| compound | symmetry | theory | calculated least direct gap [eV] | calculated band gap with spin-orbit coupling [eV] | experiment |
|---|---|---|---|---|---|
| SbAs | P213 | HSE06 | 0.88 | 0.80 | SbAs (R3m): band gap = 0 eV (metallic, no gap) |